Computed values

tetragonal NbPtSi<sub>2</sub> (space group P4/nmm) | DFT-HSE06 (remark: without LO-TO splitting) | highest zone-center phonon frequency: 367 cm⁻¹
rock-salt ScN (space group Fm-3m), +4.5% uniaxial strain along [111], other dimensions held | DFT-PBEsol (remark: without LO-TO splitting) | highest zone-center phonon frequency: 267 cm⁻¹ [experimental value: ScN (Fm-3m): highest zone-centre phonon = 340.7 cm⁻¹ (film, spectroscopic ellipsometry)]
tetragonal B<sub>2</sub>CSe (space group I-42d) | MACE-MPA-0 (machine-learned potential) (remark: without LO-TO splitting) | highest zone-center phonon frequency: 753 cm⁻¹
Ca5Se4Te (space group I4/m) | WC (remark: without LO-TO splitting) | highest zone-center phonon frequency: 236 cm⁻¹
rhombohedral Sr<sub>2</sub>PtAl (space group R3m), ε_[11-20] = -2%, uniaxial | MACE-MPA-0 (machine-learned potential) (remark: without LO-TO splitting) | highest zone-center phonon frequency: 277 cm⁻¹
triclinic SeOF<sub>2</sub> (space group P1), P = 2 GPa | DFT (LDA) (remark: without LO-TO splitting) | highest zone-center phonon frequency: 841 cm⁻¹
NiAs-type ScTe (space group P6<sub>3</sub>/mmc), ε_[1-100] = -1%, uniaxial | DFT (LDA) (remark: without LO-TO splitting) | highest zone-center phonon frequency: 240 cm⁻¹
rhombohedral YGaH<sub>6</sub> (space group R-3m) | vdW-DF2 (remark: without LO-TO splitting) | highest zone-center phonon frequency: 1617 cm⁻¹
monoclinic Ru<sub>5</sub>Ge (space group P2/m), ε_[010] = +2%, uniaxial | DFT-PBEsol (remark: doubtful: it relaxed to a cell whose proportions differ from the given one's by over 8%; without LO-TO splitting) | highest zone-center phonon frequency: 246 cm⁻¹
monoclinic In<sub>3</sub>GaP<sub>3</sub>Sb (space group Pm) | DFT-r2SCAN (remark: without LO-TO splitting) | highest zone-center phonon frequency: 325 cm⁻¹
ZrPtSi2 (space group R-3m) | DFT-PBEsol (remark: without LO-TO splitting) | highest zone-center phonon frequency: 345 cm⁻¹
rhombohedral Ga<sub>5</sub>PAsSb<sub>3</sub> (space group R3m), under biaxial strain of +0.8% in the (10-10) plane | DFT-r2SCAN (remark: without LO-TO splitting) | highest zone-center phonon frequency: 339 cm⁻¹
ZrSi3C4 (space group P-4m2) | DFT-r2SCAN (remark: without LO-TO splitting) | highest zone-center phonon frequency: 851 cm⁻¹
tetragonal LiYTe<sub>2</sub> (space group P4/mmm) | PET-MAD-S 1.6 (machine-learned potential) (remark: without LO-TO splitting) | highest zone-center phonon frequency: 215 cm⁻¹
Co2AgSi2 (space group P4/mbm) | DFT-PBEsol (remark: without LO-TO splitting) | highest zone-center phonon frequency: 423 cm⁻¹
kesterite Cu2ZnGeS4 (space group I-4) | DFT-PBEsol (remark: without LO-TO splitting) | highest zone-center phonon frequency: 363 cm⁻¹
orthorhombic TiAg (space group Pmma), under biaxial strain of -2.4% in the (010) plane | PET-OMat-S (machine-learned potential) (remark: without LO-TO splitting) | highest zone-center phonon frequency: 219 cm⁻¹
cubic CaZrO<sub>3</sub> (space group Pm-3m), in the CaGeO<sub>3</sub> lattice | HISS (remark: without LO-TO splitting) | highest zone-center phonon frequency: 1091 cm⁻¹
orthorhombic Ta<sub>4</sub>Pd<sub>5</sub>Au (space group Cmmm) | PET-OMat-S (machine-learned potential) (remark: without LO-TO splitting) | highest zone-center phonon frequency: 192 cm⁻¹
orthorhombic In<sub>4</sub>P<sub>3</sub>Sb (space group Amm2), under biaxial strain of -0.75% in the (100) plane | DFT-r2SCAN (remark: without LO-TO splitting) | highest zone-center phonon frequency: 314 cm⁻¹
monoclinic Au<sub>2</sub>N<sub>2</sub>C<sub>2</sub>SO (space group Pm) | rVV10 (remark: without LO-TO splitting) | highest zone-center phonon frequency: 2166 cm⁻¹
trigonal SrPbCu<sub>2</sub>P<sub>2</sub> (space group P-3m1) | DFT-r2SCAN (remark: without LO-TO splitting) | highest zone-center phonon frequency: 268 cm⁻¹
orthorhombic Ta<sub>4</sub>SiCN<sub>2</sub> (space group Pmm2) | DFT-PBEsol (remark: without LO-TO splitting) | highest zone-center phonon frequency: 606 cm⁻¹
TaNb2Co2Mo (space group Cmmm), on the lattice of TaNb2W2Mo | DFT-PBEsol (remark: without LO-TO splitting) | highest zone-center phonon frequency: 184 cm⁻¹
orthorhombic BaLaCuSe<sub>3</sub> (space group Cmcm) | PET-MAD-S 1.6 (machine-learned potential) (remark: without LO-TO splitting) | highest zone-center phonon frequency: 186 cm⁻¹
monoclinic MgB<sub>2</sub>SeS<sub>3</sub> (space group Cm), under biaxial strain of +2.25% in the (100) plane | optPBE-vdW (remark: without LO-TO splitting) | highest zone-center phonon frequency: 725 cm⁻¹
tetragonal ScY<sub>4</sub>N<sub>5</sub> (space group I4/m), in the ScIn<sub>4</sub>N<sub>5</sub> lattice | PET-MAD-S 1.6 (machine-learned potential) (remark: without LO-TO splitting) | highest zone-center phonon frequency: 581 cm⁻¹
cubic MgSc<sub>2</sub>Zn (space group Fm-3m) | HSE03 (remark: without LO-TO splitting) | highest zone-center phonon frequency: 276 cm⁻¹
As5P3 (space group P3m1), +2% uniaxial strain along [11-20] | rVV10 (remark: without LO-TO splitting) | highest zone-center phonon frequency: 369 cm⁻¹
cubic MnPd<sub>2</sub>Pb (space group Fm-3m) | DFT-PBEsol (remark: without LO-TO splitting) | highest zone-center phonon frequency: 162 cm⁻¹
tetragonal MgTiZn<sub>6</sub> (space group P4/mmm) | PET-OMat-S (machine-learned potential) (remark: without LO-TO splitting) | highest zone-center phonon frequency: 255 cm⁻¹
Cd3SnTe4 (space group R-3m) | DFT-PBEsol (remark: without LO-TO splitting) | highest zone-center phonon frequency: 144 cm⁻¹